DFT results

[PBE] trigonal dititanium carbide (R3̄m): frequency of the lowest Γ-point optical mode (negative values denote imaginary frequencies) = 262.0 1/cm
[PBEsol] BiSb (bismuth antimonide) (P2/c), -0.5% equibiaxial strain in (001): unit-cell parameter a = 4.527 Å, lattice parameter b = 8.825 Å, cell parameter along the c axis = 7.674 Å, mass per unit volume = 8.568 g/cm3, avg. NN distance r_NN = 2.964 Å, shortest bond length from Sb to its first coordination sphere = 2.927 Å; vs measured: unstrained BiSb (R-3m): density 8.392 g/cm³ (284.15 K, specific gravity of Bi-Sb alloy)
[PBE] zinc-blende GaN (F-43m): volume = 11.8 Å3/atom; vs measured: GaN (P63mc): volume 11.52 Å³/atom (diffraction)
[HSEsol] Hf₂ZrSiO₈ (Pmm2), lattice parameters set to Hf₂ZrTiO₈ values: calculated lowest direct bandgap = 2.821 eV
[PBE] TiSiO4 (R-3m), on the lattice of HfSiO4: avg. NN distance r_NN = 1.754 Å, average distance from the Ti site to its 4 nearest neighbors = 1.861 Å
[PBEsol] HfMnGa₂ (Cmmm): volume = 15.4 Å3/atom
[PET-OMAD-S+D3(BJ) (machine-learned potential)] InGa3Te4 (P3m1), +1.6% biaxial strain in the (0001) plane, other dimensions held: E_strain = 4.003 meV atom⁻¹, ⟨σ_∥⟩ (tension positive) = 1.352 GPa
[CHGNet 0.3.0 (machine-learned potential)] ordered Si₀.₂₅Ge₀.₇₅O₂ (C2): volume = 15.1 Å3/atom
[LDA] TaVMo2Se8, sheet: calculated energy gap = 0.00 eV
[PBEsol] ordered Cd₀.₅Zn₀.₅S₀.₅Se₀.₅ (P3m1): volume = 23.6 Å3/atom
[PBE] VSe₂ (vanadium diselenide) (P3̄m1), lattice parameters set to SnSe₂ values (remark: doubtful): average v_F = 1.664 10⁵ m/s
[PBEsol] IrCoSi₄ (R3̄m): electronic density of states near the Fermi level (within about 0.2 eV) = 0.340 states/eV per atom
[r2SCAN] GeHfO4 (P-3m1), P3m1 order with 25% unlike pairs: ΔE relative to the P6̄m2 configuration = 98.79 meV atom⁻¹
[LDA] ordered InSe₀.₂₅S₀.₇₅ (Pm): hole effective mass m_h* harmonically averaged over directions = 0.271 m0
[PET-OMat-S (machine-learned potential)] CaHfPd₁₀ (P6/mmm): volume = 17.7 Å3/atom
[PBEsol] ordered InCl₀.₅Br₀.₅ (P4/mmm): hole effective mass m_h* harmonically averaged over directions = 0.253 m0
[r2SCAN] LiBTe₂ (R3m): volume = 23.6 Å3/atom
[PBE] Ge3Si (P-6m2): calculated lowest direct bandgap = 0.194 eV
[HSE06@PBE] β-GaAlO₃, -2% equibiaxial strain in (001): calculated energy gap = 5.36 eV; vs measured: GaAlO3 (alloy, R-3c): band gap 6.45 eV (film, XPS energy-loss onset)
[GFN1-xTB (tight binding)] ordered InP₀.₇₅As₀.₂₅ (R3̄m), -0.8% equibiaxial strain in (101̄0): E_strain = 0.825 meV atom⁻¹, ⟨σ_∥⟩ (tension positive) = -0.905 GPa
[r2SCAN] ThSn₃ (Pm3̄m), lattice parameters set to ThRh₃ values: avg. NN distance r_NN = 2.901 Å, average distance from the Sn site to its 12 nearest neighbors = 2.901 Å
[r²SCAN+rVV10] trigonal Se (P3221), +1% biaxial strain in the (0001) plane: E_strain = 0.171 meV atom⁻¹, ⟨σ_∥⟩ (tension positive) = 0.202 GPa
[PBEsol] TaSbSe₅ (I4mm): electronic density of states near the Fermi level (within about 0.2 eV) = 0.464 states/eV per atom
[WC] fct PtFe (remark: not the ground state): calculated energy gap = 0.00 eV
[PBEsol] ordered Rb₀.₅K₀.₅AlBr₄ (Cmmm): E_form = -1.37 eV atom⁻¹
[PBE] SnSb₂Te₄, sheet, -0.8% in-plane biaxial strain: electron affinity (EA) = 4.19 eV
[r²SCAN+rVV10] ordered NbMoSe₂.₅Te₁.₅ (Pm), +1.6% strain along [001], no Poisson relaxation: electronic density of states near the Fermi level (within about 0.4 eV) = 0.381 states/eV per atom, E_strain = 0.598 meV atom⁻¹, σ (uniaxial, tension positive) = 0.651 GPa
[PBE] Ba₂SrHf₃O₉ (Cmmm) (remark: doubtful: it includes the strain energy of another functional's geometry): E_form = -3.42 eV atom⁻¹
[PET-MAD-S 1.6 (machine-learned potential)] ordered Zr₀.₄Ti₀.₆N (I4/mmm): volume = 10.7 Å3/atom
[r2SCAN] In₂NSb (Cm), uniaxially strained by -2.4% along [100] (remark: doubtful: the average over energy may be far from the value at the Fermi level itself, and can even change the other way): electronic density of states near the Fermi level (within about 0.2 eV) = 0.149 states/eV per atom
[PBEsol+D3(BJ)] Ga₂InAsSb₂ (P3m1) (remark: doubtful: it includes the strain energy of another functional's geometry): E_form = -0.03 eV atom⁻¹
[LDA] PtCuAl (F4̄3m): frequency of the lowest Γ-point optical mode (negative values denote imaginary frequencies) = 181.3 1/cm